Computed values

SrCaGa2H2F8 (I4/mmm), under biaxial strain of +2% in the (100) plane by PET-OMat-S (machine-learned potential) -> average volume per atom 14.2 Å3/atom
rock salt lanthanum antimonide (Fm-3m), +1.5% (001) biaxial strain, out-of-plane dimension fixed by PBEsol (remark: doubtful) -> density of electronic states g(E) within roughly 0.2 eV on either side of the Fermi level 0.166 states/eV per atom
Li2TaSbO6 (R3) by PBEsol -> electron effective mass 0.70 m0
ordered Ge1.5Si1.5N4 (Imm2), under biaxial strain of -1% in the (001) plane by HSE06@PBE -> calculated energy band gap 3.29 eV
Fe8CuNi3 (P-3m1) by PBEsol -> total magnetic moment per atom 1.82 μ_B/atom
ordered Ge0.5Si0.5O2 (P-421m), uniaxial strain ε = +1.5% along [001] by PBEsol -> average volume per atom 8.7 Å3/atom
Hf2ZrTiO8 (Cmmm), under biaxial strain of -1.2% in the (010) plane by PBEsol -> calculated energy band gap 2.64 eV
NaLiSe (F-43m), -2.25% (001) biaxial strain, out-of-plane dimension fixed by PBE -> electron effective mass 0.26 m0
CoAu2AgSn4 (P2/m) by MACE-MPA-0 (machine-learned potential) -> E_form -0.09 eV per atom
ordered In0.5Al0.5Bi (Pmmm) by RPBE -> bulk modulus B 42 GPa
titanium(II) sulfide (P-6m2) by PBEsol (remark: doubtful) -> density of electronic states g(E) within roughly 0.2 eV on either side of the Fermi level 0.189 states/eV per atom
β-silicon nitride, uniaxial strain ε = +1% along [0001] by PBEsol -> calculated energy band gap 3.96 eV; vs expt.: unstrained Si3N4 (amorphous): band gap = 5.0 eV (298 K)
Nb4FeSi (P4/mcc) by PBE -> E_form -0.30 eV per atom
Zn5S3SeTe (R3m) by PBE -> a-axis length 3.997 Å, c 49.08 Å, density ρ 4.620 g/cm3, nearest-neighbor distance averaged over all atoms 2.401 Å, minimum first-shell distance around Zn 2.339 Å, distance from Zn to its farthest first-shell neighbor 2.661 Å
LaInO3 (Imma) by optB88-vdW (remark: doubtful: it includes the strain energy of another functional's geometry) -> E_form -2.75 eV per atom
simple cubic antimony by LDA -> density of electronic states g(E) within roughly 0.2 eV on either side of the Fermi level 0.467 states/eV per atom, average Fermi velocity 16.13 10⁵ m/s
YAlBN3 (P3m1) by PBE -> average volume per atom 11.4 Å3/atom
W4Mo (I4/mmm) by SCAN -> density of electronic states g(E) within roughly 0.2 eV on either side of the Fermi level 0.449 states/eV per atom
CsInSeTe (Pmm2) by PET-MAD-S 1.6 (machine-learned potential) -> average volume per atom 43.0 Å3/atom
L12 TaIr3 (Pm-3m), +1.5% biaxial strain in the (001) plane by vdW-DF-C09 -> average volume per atom 15.0 Å3/atom; vs expt.: unstrained TaIr3 (Pm-3m): volume = 14.67 Å³/atom (diffraction)
Mg4GeSiO8 (P3m1), +3% (0001) biaxial strain, out-of-plane dimension fixed by HSE06@PBE -> calculated minimum direct band gap 5.303 eV
SiC5 (P3m1) by GFN1-xTB (tight binding) -> average volume per atom 7.3 Å3/atom
ordered Sn0.5Si0.5O2 (C2), under biaxial strain of -2.4% in the (010) plane by PBE+D3(BJ) -> average volume per atom 15.7 Å3/atom
NaCuBr2 (P4/mmm) by PET-MAD-S 1.6 (machine-learned potential) -> bulk modulus B 36 GPa
antifluorite lithium telluride (Fm-3m) by PBE (remark: without LO-TO splitting) -> highest phonon wavenumber at q = 0 (without LO–TO splitting) 294 1/cm
MgCd3Zn2O6 (P3m1), strained +3.38% in shear between [11-20] and [1-100] by PBE -> calculated energy band gap 0.00 eV
MgZn2O3 (Cc) by SevenNet-l3i5 (machine-learned potential) -> E_form -1.83 eV per atom
InGa3Al2P2As4 (P1), uniaxial strain ε = -2% along [100] by PET-OMat-S (machine-learned potential) -> E_strained − E_unstrained 3.085 meV per atom, uniaxial stress (tension positive) -2.036 GPa
CsRbSn2I6 (P4/mmm) by PBE (remark: doubtful: it includes the strain energy of another functional's geometry) -> E_form -1.02 eV per atom
HoEuNi8B2 (P6/mmm) by PBE+U -> E_form -0.36 eV per atom
alpha-quartz silicon dioxide by r2SCAN -> E_form -3.02 eV per atom; vs expt.: formation enthalpy = -910.94 kJ/mol (alpha, 298 K)
TiSiN (I41md), +1.6% (001) biaxial strain, out-of-plane dimension fixed by PBE -> nearest-neighbor distance averaged over all atoms 1.953 Å, minimum first-shell distance around N 1.885 Å, distance from N to its farthest first-shell neighbor 2.161 Å